Within r2SCAN, Sb2Te5 [R-3m] is found to have a square root of the Fermi-surface average of v_F² of 10.92 10⁵ m/s, an ω_p,a of 7.12 eV, a plasma frequency for light polarized along b of 7.12 eV and a plasma frequency for light polarized along c of 10.19 eV.
Within r2SCAN, Be3Ge2O7 [P21, #4] is found to have a calculated minimum vertical gap between the valence and conduction bands of 4.46 eV.
Within r2SCAN, the (12-32) Ag3Mg2In3S8 surface [R-3m, #166] is found to have a surface formation energy of 0.49 J/m².
Within r2SCAN+rVV10, the (001) KSbP2S6 surface [P21, #4] is found to have a surface formation energy of 0.26 J/m².
Within r2SCAN, cubic Ca2Si is found to have a ΔE_f of -0.55 eV per atom. When Ca2Si (Pnma) is measured, the formation enthalpy is -168 kJ/mol (powder, 298 K, Knudsen effusion mass spectrometry and microbalance).
Fe5O8 [P4332, #212] (transition: Curie) was studied in r2SCAN linear response, Monte Carlo, where its Curie point from linear-response theory equals 1054 K.
Within a learned potential, quasi-harmonic to first order, on a structure that the potential relaxed and DFT didn't, MnAl2Te4 [I-4, #82] is found to have a linear thermal expansion coefficient α_c at room temperature calculated with a machine learning interatomic potential of 1.9 ppm/K.
Rb3Ca2VW2O12 [C2/c] (temperature: 300) was studied in Boltzmann equation in the hybrid HSE06, where its average phonon broadening relative to mode frequency at room temperature from the BTE with the HSE06 hybrid functional equals 8.32 %.
Within r2SCAN, Lu2I5Cl [F222, #22] is found to have an elastic shear modulus of 3 GPa and a modulus of elasticity in tension of 7 GPa.
Within HSE06 with spin-orbit coupling where it matters, averaged at 300 K, over all directions, TiSe2S [P21/m, #11] (carriers: both) is found to have an avg. m_h* at the HSE06 level of 0.89 m_0.
Within r2SCAN, PaTcGe [Pnma, #62] is found to have a ΔE_f of -0.57 eV per atom.
Ti2BeB3 [P6/mmm, #191] (spin-orbit: if heavy) was studied in r2SCAN, where its line resistivity at 8 nm linewidth and 300 K (square cross-section, r2SCAN with any spin-orbit coupling correction) equals 22.0 μΩ cm.